Compound & Space group & Case & Functional & Volume [Å³/atom] & lab value \\
\hline
Ti2NbTa2C5 & C2/m & (100) in-plane biaxial strain of +1.5% & PBE & 11.1 & - \\
In (indium) & P6_3/mmc & - & MACE-MPA-0 (machine-learned potential) & 27.3 & In (I4/mmm): volume = 26.02 Å³/atom (diffraction) \\